Calculated properties

Cd4ZnS4Te (space group Imm2, No. 44)
functional: PBEsol
calculated smallest direct gap: 0.478 eV

AuInS2 (space group P42/m, No. 84), (001)-plane biaxial strain: +1%, cell clamped out of plane
functional: LAK
calculated smallest direct gap: 3.608 eV

strontium iodide (space group R-3m, No. 166)
functional: rev-vdW-DF2
calculated smallest direct gap: 3.785 eV

NICl6 (space group P-421m, No. 113)
functional: PBEsol+D3(BJ)
calculated smallest direct gap: 1.788 eV

Hf3TiS8, sheet
functional: PBEsol
calculated smallest direct gap: 0.552 eV

Al2H2FBr3 (space group P3m1)
functional: r2SCAN+D3(BJ)
calculated smallest direct gap: 3.070 eV

Ca3SnF2 (space group Cmcm, No. 63)
functional: HSE06
calculated smallest direct gap: 1.475 eV

arsenic(III) chloride (space group R-3, No. 148), under 4 GPa
functional: GW (G0W0 from PBE)
calculated smallest direct gap: 5.316 eV

monoclinic yttria
functional: PBEsol
calculated smallest direct gap: 4.179 eV
lab value: Y2O3 (bixbyite, Ia-3): band gap 5.5 eV

MgCu2SiSSe3 (space group Cm), +1.6% biaxial strain in the (001) plane, other dimensions held
functional: WC
calculated smallest direct gap: 0.952 eV

XeF2 (space group I4/mmm), at 4 GPa
functional: HSE06+D3
calculated smallest direct gap: 4.127 eV

Zn7S5SeTe (space group R3m), +1.5% uniaxial strain along [0001], other dimensions held
functional: HSE06
calculated smallest direct gap: 1.072 eV
strain energy per atom: 1.904 meV per atom
applied uniaxial stress (σ > 0 for tension): 1.882 GPa

BaLiBi (space group P63/mmc)
functional: HSE06
calculated smallest direct gap: 1.157 eV
direction-averaged hole mass m_h (harmonic mean): 0.182 m0

HgMg2Zn2STe4 (space group P1, No. 1), lattice fixed to that of HgZn2Cd2STe4
functional: HSE06
calculated smallest direct gap: 1.838 eV

potassium hexaiodotellurate (space group I4/m, No. 87), lattice fixed to that of K2TeAt6
functional: HSE06
calculated smallest direct gap: 2.575 eV
direction-averaged hole mass m_h (harmonic mean): 1.092 m0

YAuTe2 (space group P-3m1, No. 164), lattice fixed to that of YAgTe2
functional: TASK
calculated smallest direct gap: 1.256 eV

BaHfAs2O8 (space group C2/m)
functional: WC
calculated smallest direct gap: 4.224 eV

Cd6S2Se3Te (space group Pm, No. 6), ε_[001] = +1.6%, uniaxial
functional: PBEsol+D3
calculated smallest direct gap: 0.317 eV

barium orthogermanate (space group P21/c, No. 14), lattice fixed to that of Sr2GeO4
functional: HSE06
calculated smallest direct gap: 6.535 eV

C14H24Si2 (space group C2/m, No. 12), under 1 GPa
functional: LDA
calculated smallest direct gap: 4.564 eV

Ag3SO3F3 (space group R3, No. 146)
functional: evGW0@r2SCAN
calculated smallest direct gap: 2.733 eV

Hf2N2O (space group C2/m, No. 12), under biaxial strain of -2% in the (001) plane
functional: HSE06@PBE
calculated smallest direct gap: 3.316 eV

NaClF6 (space group R-3, No. 148)
functional: DD-r2SCANH
calculated smallest direct gap: 6.251 eV
median ħω of optical transitions: 9.980 eV

GeH2ClI (space group Pna21, No. 33), under 4 GPa
functional: HSE06+D3
calculated smallest direct gap: 4.353 eV

Al4InP2Sb3 (space group Imm2, No. 44), ε_[001] = +1.5%, uniaxial
functional: revPBE0
calculated smallest direct gap: 2.164 eV

CTe2 (space group Pbcn), at 2 GPa
functional: r2SCAN+D3(BJ)
calculated smallest direct gap: 0.504 eV

C13H16Ru (space group P-1, No. 2), under 4 GPa
functional: r2SCAN+D3(BJ)
calculated smallest direct gap: 3.442 eV

tellurite (tellurium dioxide), under biaxial strain of -3% in the (001) plane
functional: HSE06+D3
calculated smallest direct gap: 3.343 eV
strain energy per atom: 8.309 meV per atom
mean in-plane normal stress in the tension-positive convention: -2.737 GPa
lab value: unstrained TeO2 (Pbca): optical gap 3.7 eV (optical absorption)

SnH2F2 (space group C2/c, No. 15)
functional: r2SCAN+D3(BJ)
calculated smallest direct gap: 5.830 eV

MgZnTe2 (space group Pm, No. 6)
functional: PBEsol
calculated smallest direct gap: 1.547 eV

Na3Ba3Sb2Bi (space group P-62m, No. 189), +2.4% [11-20]/[0001] shear strain
functional: MVS
calculated smallest direct gap: 1.463 eV

bcc SF6 (space group Im-3m), at 2 GPa
functional: LDA (VWN)
calculated smallest direct gap: 6.614 eV